Within PET-OMAD-S (machine-learned potential), PbGe in F-43m, #216 (remark: without LO-TO splitting) is found to have a highest zone-center phonon frequency of 180 cm-1.
Within PBEsol, Ta₃NbO₁₀ in Amm2, #38 (at 3 GPa) is found to have a calculated smallest direct gap of 3.072 eV.
InGa₂AlSb₄ in R3m, #160 (-1.5% uniaxial strain along [0001]) was studied in r2SCAN, where its energy relative to the unstrained cell equals 2.009 meV/atom and its uniaxial stress, positive in tension equals -1.404 GPa.
Fe₇W in Im-3m, #229 was studied in LDA, where its density of states within about 0.2 eV of the Fermi level equals 0.651 states/eV per atom, its spin polarisation near the Fermi level equals 3.93 % and its largest spin moment on one atom equals 2.305 μB.
V2SeO6 in P42/mnm was studied in r2SCAN, where its largest spin moment on one atom equals 1.130 μB.
CoGa3 in P42/mnm was studied in PBEsol, where its volume equals 15.3 Å³/atom. In the lab, it shows a volume of 15.33 Å³/atom (diffraction).
LaRuSi in P4/nmm, #129 (-4.5% biaxial strain in the (001) plane) was studied in SevenNet-0 (machine-learned potential), where its energy relative to the unstrained cell equals 37.27 meV/atom and its mean in-plane stress, positive in tension equals -6.022 GPa.
ZrReB4 in P-6m2 (on the lattice of NbReB4) was studied in PBE, where its density of states within about 0.4 eV of the Fermi level equals 0.263 states/eV per atom.
Within r2SCAN, half-Heusler VFeSb is found to have a bulk modulus of 176 GPa.
Within MACE-MPA-0+D3(BJ) (machine-learned potential), HfSiO₄ in Ima2, #46 (at 3 GPa) is found to have a volume of 18.7 Å³/atom. Measurements on HfSiO4 (I41/amd) at ambient pressure find a volume of 10.73 Å³/atom (diffraction).
Within HSE06@PBE, SnSiC2 in P63mc (-0.75% uniaxial strain along [11-20]) is found to have a calculated smallest direct gap of 3.350 eV.
Hf₅TiN₆ in P4/mmm, #123 (+2% uniaxial strain along [100], other dimensions held) was studied in AM05, where its density of states within about 0.4 eV of the Fermi level equals 0.336 states/eV per atom, its energy relative to the unstrained cell equals 6.660 meV/atom and its uniaxial stress, positive in tension equals 9.264 GPa.